First-principles data

2H-WSSe by DFT-LDA => computed band gap 0.78 eV; vs expt.: WSSe (P3m1): optical gap 1.89 eV (film, 1 layer, 4 K, reflectance contrast and photoluminescence)
(001) NbYO4 surface in P2/c, thickness t = 5.3 Å by PBE0@PBE => computed band gap 6.71 eV; vs expt.: bulk NbYO4 (monoclinic fergusonite, C2/c): band gap 4.55 eV (powder, UV-vis diffuse reflectance)
Si6Sn5Ge in P31m by r2SCANh => computed band gap 0.86 eV
(001) VTi2N3 surface in I4/mmm, thickness t = 18.8 Å by r2SCAN+rVV10 => computed band gap 0.00 eV
(10-10) AuLi2Mg3 surface in P-3m1, thickness t = 16.1 Å by GGA-PBEsol => computed band gap 0.00 eV
AlIn5As4P2 in Pmm2 by WC (remark: doubtful: the gap is so narrow that the bands may be crossed or inverted) => computed band gap 0.11 eV
(110) ZrHfC2 surface in P4/mmm, thickness t = 9.2 Å by rev-vdW-DF2 => computed band gap 0.00 eV
GeSiO4 in Cmmm, (010) surface, 6.1 Å film by PBE0@PBE => computed band gap 5.15 eV
(001) NiPdGe surface in P4/nmm, thickness t = 6.3 Å by WC => computed band gap 0.00 eV
Al2SeS in R3m, freestanding sheet, 3L by r2SCAN+D3(BJ) => computed band gap 1.85 eV
KRb2F3 in C2/c by HSEsol => computed band gap 7.73 eV
monoclinic HfO2 in P21/c, (001) surface, 10.6 Å film by GGA-PBE => computed band gap 4.28 eV; vs expt.: bulk HfO2 (monoclinic, P21/c): band gap 5.7 eV